Computed values

formula  symmetry  system  functional  volume [Å³ per atom]  lab value
rhombohedral germanium selenide  -  -  DFT-PBE  23.5  GeSe (Pnma): volume 22.91 Å³/atom (diffraction)
trigonal WNb3S7Se  #156  -  GFN1-xTB (tight binding)  16.6  -
rhombohedral ordered GeS0.5Se0.5  #166  -  PET-MAD-S 1.6 (machine-learned potential)  21.2  -
MgHgZn2S4  P3m1  P3m1 order with 30% unlike pairs  DFT-PBE  22.5  -
monoclinic antimony selenide  #12  -  PET-OMat-S+D3(BJ) (machine-learned potential)  26.7  Sb2Se3 (Pnma): volume 27.09 Å³/atom (diffraction)
trigonal Al3P2As  #156  +0.5% [0001] uniaxial strain  DFT-PBE  21.8  -
trigonal Ga2AlSb3  #156  -  SevenNet-l3i5 (machine-learned potential)  29.8  -
pyrargyrite silver thioantimonite  -  ε_biax = -1.2% in the (0001) plane  PET-OMat-S+D3(BJ) (machine-learned potential)  21.2  unstrained Ag3SbS3 (R3c): volume 21.91 Å³/atom (diffraction)
monoclinic ordered K0.5Na0.5HS  #6  ε_biax = -0.5% in the (001) plane  PET-OMat-S (machine-learned potential)  21.5  -
monoclinic ordered PbS0.25Se0.5Te0.25  #12  -  DFT-PBEsol  28.9  -
monoclinic ordered NiSi0.25Ge0.75  #6  ε_biax = -2.4% in the (100) plane  DFT (LDA)  12.3  -
PtNiGeSi  Pmc21  +1% biaxial strain in the (001) plane  DFT-PBEsol  14.2  -
cubic ordered Ba0.5Sr0.5TiO3  #225  -  SevenNet-l3i5 (machine-learned potential)  12.7  -
D019 Fe3Ga  #194  -  DFT-PBE  12.1  Fe3Ga (Pm-3m): volume 12.67 Å³/atom (diffraction)
trigonal ordered Ga0.5Al0.5Sb  #156  -  DFT-PBE  30.3  -
monoclinic ordered TiSi0.625Ge0.375  #6  +3% [010] uniaxial strain  DFT-PBEsol  15.3  -
Ga2TeSe  R3m  at 4 GPa  SevenNet-0+D3(BJ) (machine-learned potential)  24.5  -
cubic LaAg  #221  -  r2SCAN+rVV10  27.3  volume 26.58 Å³/atom (diffraction)
rhombohedral ordered AlP0.5Sb0.5  #160  pressurized to 2 GPa  SevenNet-l3i5+D3(BJ) (machine-learned potential)  23.6  -
rhombohedral zirconium silicate  #166  -  MACE-MPA-0 (machine-learned potential)  9.7  ZrSiO4 (I41/amd): volume 10.94 Å³/atom (diffraction)
trigonal CuZnO2  #156  -  DFT-PBEsol  11.4  -
Cu6B2C3O3  Pmm2  -  DFT (LDA)  9.8  -
high quartz (silica)  -  -  DFT (LDA)  13.6  volume 13.23 Å³/atom (diffraction)
orthorhombic TaW3Si3Ge  #25  -  PET-MAD-S 1.6 (machine-learned potential)  15.0  -